DFT results

SrZnAsH (P3m1, no. 156) was studied in revTPSS, where its V/N equals 18.1 A^3/atom. cubic indium(III) nitride was studied in SCAN+rVV10, where its V/N equals 15.5 A^3/atom. Measurements on InN (P63mc) find a volume of 15.39 Å³/atom (diffraction). ordered Ga0.5Al0.5P (C2/m, no. 12) (1 GPa) was studied in GFN1-xTB (tight binding), where its V/N equals 22.7 A^3/atom. MgHg3ZnTe5 (R3m) was studied in r2SCAN+D3(BJ)-ATM, where its V/N equals 33.3 A^3/atom. Within HSE, LaZnPO (R-3m, no. 166) (uniaxial [11-20] strain of -4.5%) is found to have a V/N of 18.1 A^3/atom. Within HSE, In3Al4P4As3 (R3m, no. 160) (3 GPa) is found to have a V/N of 22.8 A^3/atom. Within PET-OMat-S (machine-learned potential), AgSn3 (R-3m, no. 166) is found to have a V/N of 26.3 A^3/atom. Within MS-PBEl, Y5Sc3O4 (C2, no. 5) is found to have a V/N of 18.9 A^3/atom. CsAuSe3 (C2/c, no. 15) was studied in r²SCAN, where its V/N equals 33.0 A^3/atom. In experiments on CsAuSe3 (C2/c), the volume is 31.67 Å³/atom (diffraction). Na3InP2 (Ibam) (-3% biaxial strain in the (001) plane) was studied in r²SCAN, where its V/N equals 23.9 A^3/atom. In experiments on unstrained Na3InP2 (P21/c), the volume is 22.15 Å³/atom (diffraction). 4H-tin(IV) sulfide was studied in rVV10, where its V/N equals 23.6 A^3/atom. Ga2BP3 (P3m1, no. 156) (-2.25% biaxial strain parallel to (0001)) was studied in PET-OMat-S (machine-learned potential), where its V/N equals 17.0 A^3/atom.